Computed values

[DFT (PBEsol)] GeSi5 (I-4m2, No. 119), at 2 GPa: volume = 20.0 Å³ per atom
[PET-OMat-S (machine-learned potential)] Ba2Zn2SiPb (P-6m2, No. 187): volume = 30.8 Å³ per atom
[r2SCAN0] barium arsenide (P-3m1, No. 164): volume = 38.1 Å³ per atom
[vdW-DF3-opt2] beta-yttrium disilicate, +0.75% biaxial strain in the (100) plane: volume = 13.2 Å³ per atom; vs lab value: unstrained Y2Si2O7 (C2/m): volume 12.91 Å³/atom (100 K, diffraction)
[HSE06 hybrid DFT] Ag2Pt3Ba (P6/mmm, No. 191): volume = 20.3 Å³ per atom
[rVV10] Sr2SeI2 (P-3m1, No. 164): volume = 38.8 Å³ per atom
[r2SCAN meta-GGA] CaRb2I3Cl (Immm, No. 71): volume = 43.9 Å³ per atom
[MACE-MPA-0 (machine-learned potential)] SnVO4 (I4_1md, No. 109): volume = 11.4 Å³ per atom
[r2SCAN+rVV10] InNH2 (P3m1, No. 156): volume = 12.8 Å³ per atom
[DFT (PBEsol)] Cu3TaSe2STe (Cm): volume = 22.2 Å³ per atom
[HISS+SOC] Ti3TaNb2W3Al3 (Imm2), +1% biaxial strain in the (001) plane: volume = 16.4 Å³ per atom
[DFT (PBEsol)] Sn4S7Te (R3m, No. 160): volume = 24.3 Å³ per atom